Calculated properties

| formula | symmetry | system | theory | remark | volume [Å³/atom] | expt. |
|---|---|---|---|---|---|---|
| BiPS | P1, No. 1 | - | optB88-vdW | doubtful: the cells may differ in a second way, such as a distortion that only some of them made, so their differences needn't come from the stated change | 27.0 | - |
| SnGeSTe | R3m, No. 160 | +1.6% biaxial strain in the (0001) plane | PBEsol | - | 25.3 | - |
| PbSi4C5 | R3m, No. 160 | - | PBEsol | - | 11.7 | - |
| Sn2Ge3S2Se3 | R3m, No. 160 | -0.75% uniaxial strain along [0001] | r2SCAN | - | 24.5 | - |
| columbite titanium(IV) oxide | - | - | PET-OMAD-S (machine-learned potential) | - | 10.1 | TiO2 (P42/mnm): volume = 10.41 Å³/atom (diffraction) |
| BaY | P-6m2, No. 187 | - | PBEsol | - | 39.0 | - |
| LiAgGa2S4 | I-4 | - | r2SCAN | - | 20.8 | - |
| MgCdSSe | R3m, No. 160 | - | N12-SX | - | 25.6 | - |
| Pt5Ga | P-62m, No. 189 | - | PBEsol | - | 14.9 | - |
| AlSe | Fm-3m | - | PBEsol | - | 19.7 | - |
| CaMgSeS | Amm2, No. 38 | -2.4% uniaxial strain along [010] | HSE06 | - | 23.6 | - |
| ZnHgS2 | Pmn21 | - | Stillinger-Weber (force field) | - | 24.6 | - |